Simulation summary

LiAl2Te3I (Cm, no. 8) | r2SCAN+rVV10 | G 12 GPa | Young's modulus 31 GPa
holmium oxide telluride (Ho2O2Te) (I4/mmm, no. 139), (001) surface | r2SCAN meta-GGA (remark: may be polar) | surface energy 1.69 J/m2
sodium orthostannate (Na4SnO4) (P-1, no. 2) | the RPA on the volume (on PBEsol's orbitals) | V_RPA 14.99 Å^3/atom; vs lab value: volume = 15.05 Å³/atom (293 K, diffraction)
C14 ZrFe2 (P63/mmc), (10-10) surface | r2SCAN meta-GGA | WF 3.74 eV